formula & space group & case & theory & remark & result & lab value \\
\hline
Mn5FeCo4 & P4/mmm & - & r2SCAN & doubtful & magnetic moment 1.92 μB/atom & - \\
Cd2Ge2PBi2As & C2 & - & PBEsol & - & density of states within about 0.4 eV of the Fermi level 0.144 states/eV per atom; energy of mixing from Cd2Ge2PAs3 and Cd2Ge2PBi3 in the C2 structure 34.17 meV/atom & - \\
Pd7Mn3 & #12 & - & HSE06 & not the ground state & density of states within about 0.2 eV of the Fermi level 0.304 states/eV per atom; spin polarisation near the Fermi level -27.53 %; largest spin moment on one atom 4.430 μB & - \\
Pt3Si & #12 & (010) facet, 3.9 Å thin film & r2SCAN & - & mean distance to the nearest neighbour 2.312 Å; distance between the film's outermost nuclei 3.201 Å; shortest distance between two atoms 2.252 Å & - \\
fergusonite NbGdO4 & - & - & r2SCAN0 & - & calculated widest gap near the Fermi level 6.106 eV; calculated gap between filled and empty levels 6.106 eV; largest spin moment on one atom 6.807 μB & band gap 4.93 eV (monoclinic fergusonite, powder, UV-vis diffuse reflectance) \\
Co8Ni & I4/mmm & neutral Co vacancy (next to 10 Co and 2 Ni), 27-atom cell & HSE06 & doubtful: the cells may be in different spin or electronic states, so their differences needn't come from the stated change & density of states within about 0.4 eV of the Fermi level 0.277 states/eV per atom; spin polarisation near the Fermi level -42.85 %; net spin moment of the cell 47.28 μB; largest spin moment on one atom 2.135 μB & - \\
Pt7Rh2La3 & #12 & neutral Rh_i center, 36-atom cell, chemical potentials of the pure elements & PBEsol & - & formation energy 1.90 eV & - \\
Ba3ZrCr2O9 & P-3m1 & - & PBEsol & - & density of states within about 0.4 eV of the Fermi level 0.350 states/eV per atom; spin polarisation near the Fermi level 97.43 %; largest spin moment on one atom 1.700 μB & - \\
Zn2Au2CaSr & #164 & (11-20) facet, 6.8 Å thin film & HSE12s & - & calculated band gap 0.00 eV & - \\
InSc3Ga2N6 & #1 & - & PBEsol & doubtful: it relaxed to a cell whose proportions differ from the given one's by over 8% & electron effective mass 0.35 m_e & - \\
Hg2RbF5 & #71 & neutral V_Rb center, simulation box of 32 atoms & r2SCAN & - & net spin moment of the cell 1 μB; largest spin moment on one atom 0.126 μB & - \\
ordered Mg0.25Zn0.75O & #139 & (100) facet, 6.4 Å thin film & HSE06 & - & electron affinity 2.96 eV & - \\
InAl3P2As2 & Amm2 & neutral As vacancy (next to 4 Al), 32-atom cell, from the pure elements & HSE06 & doubtful: it includes the strain energy of another functional's geometry & formation energy 4.81 eV & - \\
Ge3Si & P21/m & neutral Ge vacancy (site 1 of 3), under +2% of biaxial strain in the (001) plane ({10-10} on the underlying hexagonal axes), 32-atom cell & HSE06 & doubtful: the moment doesn't fit the electron count, so bands are partly filled on this k-mesh & calculated gap between filled and empty levels 0.000 eV; net spin moment of the cell 0.750 μB; largest spin moment on one atom 0.198 μB & - \\
AlAgZr & #194 & Zn_Al center, site fraction 1/12 & LDA & - & density of states within about 0.4 eV of the Fermi level 0.731 states/eV per atom & - \\
NbS2H & #160 & - & HSE06+D3 & - & lattice constant a 3.297 Å; lattice constant c 18.92 Å; density 4.420 g/cm³; mean distance to the nearest neighbour 2.200 Å; mean spacing of the layers 6.308 Å & - \\
CuRuNb & #107 & (110) facet, 4.6 Å thin film & HSE06 & - & calculated band gap 0.00 eV & - \\
Al3Ru2 & #139 & Ag_Ru center, site fraction 1/10 & PBEsol & - & density of states within about 0.4 eV of the Fermi level 0.262 states/eV per atom & - \\
SnTi6Sb2 & #189 & (10-10) facet, 18.6 Å thin film & LDA & - & density of states within about 0.2 eV of the Fermi level 1.037 states/eV per atom & - \\
In4P2AsSb & #156 & (11-20) facet, 8.6 Å thin film & HISS & - & calculated smallest direct gap 1.918 eV & - \\
PtIr & #129 & (100) facet, 6.8 Å thin film & HISS+SOC & - & calculated band gap 0.00 eV & - \\
V3ScLuO8 & #8 & - & HSE06 & - & magnetic moment 0.38 μB/atom & - \\
Ga6AlAs4Sb3 & Cm & Si substituting for Sb (site 3 of 3), 1 in 9 & MACE-MPA-0 (machine-learned potential) & - & substitution energy 0.37 eV & - \\
Nb3TiC3 & #160 & (11-20) facet, 6.2 Å thin film & HSE06 & - & work function 3.46 eV & - \\